We ran r2SCAN on the (0001) surface of ScHfAu₂Ga₂ (P-6m2) (top layer Au, then Ga and, on the other side, top layer Sc, then Au) and found that its surface energy γ̄ (mean of top and bottom surfaces) is 1.28 J m-2 and its mean surface stress (fxx + fyy)/2 (tension positive) is 0.2 N/m.

When Li on Mg's site in Li2MgSi (P-43m) (site 3c at 0 0.5 0.5) is calculated with HSE06, the ε(0/1-) − Ev is 0.00 eV and the Ec − ε(0/1-) is 0.49 eV.

We ran r2SCAN on the (110) surface of L12 Ti₃Al (top layer a half-occupied layer of TiAl, then 2 Ti) and found that its surface formation energy is 2.3 J m-2.

When the (010) surface of Na₂Cu₅Si₄O₁₄ (P-1) (top layer Cu, then CuO, from the bulk band edges) is calculated with HSE06, the electron affinity χ is 3.0 eV.

When a neutral lanthanum vacancy in tetragonal LaOCl (lanthanum-rich environment) is calculated with r2SCAN, the formation energy E_f is 13.3 eV.

We ran r2SCAN on the (103) surface of ScMn₂Ga₅ (I4/mmm) (top layer a half-occupied layer of Ga, then a half-occupied layer of Sc, a half-occupied layer of Ga and Mn) and found that its average surface stress (fxx + fyy)/2 (positive in tension) is 0.9 N/m.

We ran r²SCAN+rVV10 on Ba₂Cd (I4/mmm) and found that its monolayer strain on release from the crystal is -1.8 %, its centre-to-centre layer separation in the crystal is 7.64 Å and its shortest interlayer contact is 4.74 Å.

We ran r2SCAN on BaSb₂B₄O₁₂ (C2/c) and found that its volume is 12 Å3/atom. When it is measured, the volume is 11.77 Å³/atom (293 K, diffraction).

We ran r2SCAN on the (101) surface of CsDyMo₂O₈ (P2/c) (top layer O, then O and 2 O) and found that its surface formation energy is 0.4 J m-2.

We ran r²SCAN with HSE06 band edges on an arsenic substitutional on silicon in 8H-SiC (on the 2b lattice site, (x, y, z) = (1/3, 2/3, 0.38)) (remark: further charges may be stable) and found that its ε(1+/0) − Ev is 2.60 eV and its Ec − ε(1+/0) is 0.05 eV. When SiC (4H, P63mc) is measured, the defect level below the conduction band is 67 meV (for As, donor, hexagonal site, Hall effect) and the defect level below the conduction band is 66.8 meV, or 0.0668 eV (for As, donor, hexagonal site).

When the (100) surface of PrCrB4 (Pbam) (ending in B over B and PrCrB) is calculated with r2SCAN (remark: 4f moments left out), the sphere-integrated magnetic moment of the topmost chromium atoms is 1.50 μB.

When P vacancy in Mg2Sn2As3P (C2) is calculated with r²SCAN+rVV10 with HSE06 band edges, the ZPL for capture of a valence-band hole (initial charge state -1) is 0.85 eV, the relaxation energy for hole capture in charge state -1 is 0.19 eV, the mean energy of the phonons coupled to hole capture by a centre of charge -1 is 15 meV, the lower bound on the electron–phonon coupling strength (Huang–Rhys S) for hole capture at defect charge -1 is 12.9, the ΔEb (classical, nonradiative hole capture, q = -1) is 0.58 eV and the emission maximum assuming radiative hole capture by a center of charge -1 is 0.66 eV.

When the (11-20) surface of Sr4CoO6 (R-3c) (ending in 2 Sr over 2 O) is calculated with r²SCAN+U, the change in distance of the outermost Sr atoms from the slab midplane on relaxation is -0.23 Å.

We ran r2SCAN on the (001) surface of TmPd₂Si₂ (I4/mmm) (top layer Si, then 2 Pd) and found that its vacuum work function is 4.6 eV.

When a boron substitutional on silicon neighboring silicon on the hafnium site in HfSiO₄ (I4₁/amd) is calculated with HSE06 (remark: shallow levels aren't counted), the most negative stable charge state is -3 e.

When the (001) surface of AlOCl (Pmmn) (top layer Cl, then Al) is calculated with r²SCAN+rVV10, the surface formation energy is 0.1 J m-2.

When a fluorine substitutional on tellurium in 2H-WTe₂ is calculated with r²SCAN+rVV10 with HSE06 band edges, the photoluminescence linewidth at room temperature for recombination of a valence-band hole with the defect in charge state 0 is 0.32 eV.

We ran r2SCAN on a random alloy of Ti₂Al₀.₇₅Sn₀.₂₅C (P6₃/mmc) and found that its enthalpy of formation is -0.8 eV/atom.

When a neodymium vacancy in NdPS (Pnma) (Wyckoff 4c, x = 0.02, y = 0.25, z = 0.15, in the chemical potential limit that most favors the defect) is calculated with r²SCAN with HSE06 band edges (remark: further charges may be stable), the defect formation energy at mid-gap is 2.79 eV.

When a random alloy of CdₓZn₁₋ₓGeAs₂ (x = 0.375) (I-42d) is calculated with HSE06, the calculated band gap Eg is 0.8 eV.

We ran r²SCAN+rVV10 on BiI₂Cl (C2/m) and found that its calculated 1L band gap is 2.92 eV, its calculated lowest single-layer direct bandgap is 2.98 eV and its calculated monolayer band gap with spin-orbit coupling is 1.90 eV.

When the (001) surface of Cs₂WO₄ (Pnma) (top layer Cs, then 2 O) is calculated with r2SCAN, the change in distance of the outermost Cs atoms from the slab midplane on relaxation is -0.11 Å.

When the (100) surface of Te₃SeO₈ (P-1) (top layer O, then O, a half-occupied layer of Te and SeO) is calculated with r²SCAN+rVV10, the change in distance of the outermost O atoms from the slab midplane on relaxation is 0.04 Å.

When Hf migration by the interstitial mechanism in BeO (P63mc) (wurtzite, charge +2) is calculated with r2SCAN, the migration energy for two-dimensional diffusion in the (0 0 1) plane is 2.20 eV and the upper bound on the 3D migration barrier is 2.51 eV.